Within r²SCAN, AgTaF6 (C2/m) is found to have a volume per atom of 16.2 Å3/atom. Experimentally, AgTaF6 (P42/mcm) has a volume of 14.98 Å³/atom (diffraction).

Within r²SCAN, YScCr2B8 (P2/m) is found to have a volume per atom of 9.4 Å3/atom.

Ca2Ir2Zn3Ga (Cm) was studied in r²SCAN, where its volume per atom equals 19.0 Å3/atom.

Within r²SCAN, LaNiRuB2 (I-4m2) is found to have a volume per atom of 14.5 Å3/atom.

Within r2SCAN+rVV10, Ni2VSe3 (P2_1/m) is found to have a volume per atom of 18.2 Å3/atom.

Within r²SCAN, DyPdGa (Pnma) is found to have a volume per atom of 19.4 Å3/atom.

Within r2SCAN+U, Li2FeP2O7 (P2_1) is found to have a volume per atom of 11.6 Å3/atom.

Within r²SCAN, La2MnC2 (C2/m) is found to have a volume per atom of 18.2 Å3/atom.